| crystal | space group | system | method | remark | result | experiment |
|---|---|---|---|---|---|---|
| Ga2PN | P4/mmm | +2.4% biaxial strain in the (001) plane | PET-OMAD-S (machine-learned potential) | without LO-TO splitting | maximum zone-center phonon frequency (no LO-TO splitting) 434 cm^-1 | - |
| AgCuZn2 | I-4m2, no. 119 | - | r²SCAN | - | c-axis resistivity scaling figure of merit (ρ0λ) 12.41 10⁻¹⁶ Ω m² | - |
| InGa3As2Sb2 | Amm2 | - | PET-OMAD-S (machine-learned potential) | - | θD^el 252.4 K | - |
| WRe2O8 | P-3m1 | - | r2SCAN+rVV10 | - | density of electronic states g(E) within roughly 0.4 eV on either side of the Fermi level 0.339 states/eV per atom | - |
| LiCu2Si | Fm-3m, no. 225 | - | PET-OMAD-S (machine-learned potential) | - | polycrystalline longitudinal sound velocity 5.457 km/s; transverse elastic wave velocity in the polycrystal 2.915 km/s; θD^el 430.0 K | - |
| YCu2GeP | I4mm, no. 107 | - | AM05 | - | theoretical E_gap 0.00 eV | - |
| MoN (molybdenum mononitride) | P63/mmc, no. 194 | under biaxial strain of -1.2% in the (10-10) plane | HSE | - | volume per atom 9.6 Å³/atom | unstrained MoN (P63mc): volume 10.01 Å³/atom (diffraction) |
| Cr3Si (trichromium silicide) | Fm-3m, no. 225 | -0.8% [001] uniaxial strain | SevenNet-0 (machine-learned potential) | - | volume per atom 11.3 Å³/atom | unstrained Cr3Si (Pm-3n): volume 11.81 Å³/atom (diffraction) |
| α-arsenic triselenide | - | -3% [001] uniaxial strain | r2SCAN+D3(BJ) | - | unit-cell parameter a 4.422 Å; unit-cell parameter b 10.07 Å; lattice parameter c 12.40 Å; crystallographic density Dx 4.922 g cm⁻³; average nearest-neighbour interatomic distance 2.399 Å; smallest first-neighbour distance of arsenic 2.392 Å | As2Se3 (P21/c): a = 4.284 Å (X-ray diffraction, on the paper's own axes); unstrained As2Se3 (monoclinic, P21/c): density 4.85 g/cm³ (single crystal, 293 K) |
| SrGeNb2O8 | C2/m, no. 12 | - | N12 | - | theoretical E_gap 4.01 eV | - |
| Mo2Al | Cmcm, no. 63 | - | SCAN+rVV10 | - | formation energy -0.16 eV atom⁻¹ | - |
| ordered Ba0.2Ca0.8O | C2/m, no. 12 | - | GGA-PBEsol | - | static εr 27.5 | - |
| In3P2As | Imm2, no. 44 | - | GGA-PBEsol | - | theoretical smallest direct gap 0.212 eV | - |
| HfPdIn | P63/mmc, no. 194 | - | MACE-MPA-0 (machine-learned potential) | - | formation energy -0.50 eV atom⁻¹ | - |
| SrInO6I | P312, no. 149 | - | LDA | - | conduction-band effective mass 0.45 m_0 | - |
| AlSiP | P3m1, no. 156 | - | MS2 | - | formation energy -0.46 eV atom⁻¹ | - |